First-principles data

- Sn4Se3S3 (P2/m): r²SCAN+rVV10 average distance between Se and its 3 nearest neighbours 2.771 Å, average distance between S and its 3 nearest neighbours 2.696 Å
- BiAg$_{2}$Cs (Pmmn, No. 59): DFT (LDA) enthalpy of formation -0.14 eV atom⁻¹
- Pd$_{4}$Zr$_{3}$Sb$_{4}$ (I$\bar{4}$2m, No. 121): rev-vdW-DF2 average volume per atom 23.4 Å^3/atom
- VTa (P4/nmm, No. 129), 2:2 superlattice: DFT-r2SCAN density 12.22 g/cm³, mean nearest-neighbour distance 2.676 Å, unit cell dimension a 3.135 Å, lattice parameter c 6.409 Å, average distance between Ta and its 8 nearest neighbours 2.800 Å, average distance between V and its 8 nearest neighbours 2.676 Å
- BiPS$_{2}$I$_{2}$ (Pm, No. 6), keeping the BiPSe$_{2}$I$_{2}$ lattice: rVV10 min. optical phonon freq. at Γ (imag. as negative) -234.4 1/cm
- RuO2 (P42/mnm), +2% biaxial strain in the (110) plane: HISS theoretical band gap 0.00 eV; vs experiment: unstrained RuO2 (P42/mnm): band gap = 0 eV (a metal, no gap)
- SnSiS4 (I-4): optB88-vdW (remark: doubtful: it relaxed to a cell whose proportions differ from the given one's by over 8%) enthalpy of formation -0.66 eV atom⁻¹
- Pb$_{2}$HgBr$_{4}$ (C2/m, No. 12): DFT-PBEsol min. optical phonon freq. at Γ (imag. as negative) 16.62 1/cm
- GaCdSbTe (R3m, No. 160): DFT-r2SCAN enthalpy of formation -0.36 eV atom⁻¹
- ordered PtAl$_{0.75}$Ga$_{0.25}$ (Im$\bar{3}$m, No. 229): DFT-PBEsol density of states N(E) averaged over approximately E$_{F}$ ± 0.4 eV 0.354 states/eV per atom, highest Γ-point phonon frequency of the simulation cell 277.3 1/cm
- AlGa$_{2}$NAs$_{2}$ (I$\bar{4}$m2, No. 119): r²SCAN+D3(BJ) (remark: doubtful: it includes the strain energy of another functional's geometry) enthalpy of formation -0.30 eV atom⁻¹
- platinum disulfide (P6$_{3}$mc, No. 186), (0001) plane strained biaxially by +0.8%: rev-vdW-DF2 theoretical minimum direct energy gap 0.920 eV
- Hf3Bi (Pm-3n): PET-OMAD-S (machine-learned potential) (remark: without LO-TO splitting) maximum zone-center phonon frequency (no LO-TO splitting) 193 1/cm
- Al$_{2}$GaP$_{2}$Sb (Imm2, No. 44): PET-OMat-S (machine-learned potential) min. optical phonon freq. at Γ (imag. as negative) 69.34 1/cm
- WSnV$_{2}$S$_{8}$ (Pmm2, No. 25): DFT-r2SCAN density of states N(E) averaged over approximately E$_{F}$ ± 0.4 eV 0.361 states/eV per atom, spin polarization near E$_{F}$ 12.56 %, maximum local spin moment 1.207 μ_B
- ordered Mg$_{0.8}$Zn$_{0.2}$O (Immm, No. 71), (010) plane strained biaxially by -2%: DFT-r2SCAN average volume per atom 9.1 Å^3/atom
- InHf$_{2}$N (R$\bar{3}$m, No. 166): DFT-PBEsol enthalpy of formation -1.10 eV atom⁻¹
- PtRbCsC$_{2}$ (P3m1, No. 156): DFT-r2SCAN average volume per atom 27.9 Å^3/atom
- GaPtNb$_{6}$ (Pm$\bar{3}$, No. 200): DFT-PBEsol enthalpy of formation -0.33 eV atom⁻¹
- Zn$_{7}$Pd (Fm$\bar{3}$m, No. 225): DFT-PBEsol room-temperature resistivity 5.5 μΩ·cm
- Mg2AuCu (Fm-3m): DFT-PBEsol elastic constant C$_{44}$ 64.63 GPa, orientationally averaged unscreened plasma frequency 8.272 eV, orientation-averaged ρλ product 9.028 10⁻¹⁶ Ω m², ν$_{VRH}$ 0.332
- Zn$_{4}$BeS$_{4}$Te (R3m, No. 160), uniaxial strain ε = -3.6% along [11$\bar{2}$0]: DFT-HSE06 avg. transverse strain ε$_{T}$ 0.999 %
- AlHf$_{2}$C (R3m, No. 160): PET-OMAD-S (machine-learned potential) enthalpy of formation -0.70 eV atom⁻¹
- ordered Hf$_{0.75}$Zr$_{0.25}$Pd$_{2}$ (Immm, No. 71): PET-MAD-S 1.6 (machine-learned potential) average volume per atom 16.9 Å^3/atom
- ZnLiGe (F$\bar{4}$3m, No. 216): SevenNet-l3i5 (machine-learned potential) enthalpy of formation 0.06 eV atom⁻¹
- ordered AgGaS$_{1.5}$Se$_{0.5}$ (C2, No. 5): DFT-HSE06 theoretical band gap 2.01 eV
- W2RuCu (Cmmm), on the lattice of W2RuPt: DFT-HSE06 theoretical band gap 0.00 eV
- ZrSi2 (I4/mmm): mBEEF density of states N(E) averaged over approximately E$_{F}$ ± 0.2 eV 0.680 states/eV per atom, Fermi-surface average of v$_{F}$ 5.226 10⁵ m/s, energy per atom referenced to the Cmcm structure 304.7 meV atom⁻¹
- BiInRb$_{2}$I$_{6}$ (R3, No. 146), at 4 GPa: DFT-HSE06 (remark: without LO-TO splitting) maximum zone-center phonon frequency (no LO-TO splitting) 138 1/cm
- SnBaS$_{3}$ (C2/m, No. 12): DFT-HSE06 min. optical phonon freq. at Γ (imag. as negative) 35.21 1/cm
- ThRb$_{2}$Cl$_{4}$IBr (Cm, No. 8): r²SCAN+rVV10+SOC (remark: doubtful) hole conductivity effective mass (directional harmonic mean) 3.706 mₑ
- MgSeO4 (I-4): RPA@r²SCAN enthalpy of formation -1.57 eV atom⁻¹; vs experiment: MgSeO4 (phase not stated): formation enthalpy = -968.04 kJ/mol, or -1.6722 eV/atom (298 K)